Experiment gives LiGa (Fd-3m) a formation enthalpy of -69 kJ/mol (by direct reaction calorimetry). cubic LiGa in Fd-3m was studied in DFT (PBEsol), where its heat of formation equals -0.34 eV atom⁻¹.